[r2SCAN+rVV10] intermetallic Ba2CuGa in R3m: volume per atom = 37.9 A^3/atom
[DFT (r2SCAN)] cesium calcium fluoride (Cs3Ca2F7) in I4/mmm: volume per atom = 20.2 A^3/atom
[r2SCAN+rVV10] ZnAlSbTe in R3m: volume per atom = 28.7 A^3/atom
[r2SCAN+rVV10] SnSiTe3 in P-31m: volume per atom = 31.5 A^3/atom
[DFT (r2SCAN)] barium gold germanide (Ba3Au4Ge4) in Immm: volume per atom = 25.6 A^3/atom
[DFT (r2SCAN)] Li2HgSiO4 in I-42m: volume per atom = 11.1 A^3/atom
[DFT (PBEsol)] Zn8Ti7SiN16 in P1: volume per atom = 11.6 A^3/atom
[DFT (r2SCAN)] intermetallic Ni2TaGa in Fm-3m: volume per atom = 13.0 A^3/atom; vs expt.: volume = 13.05 Å³/atom (diffraction)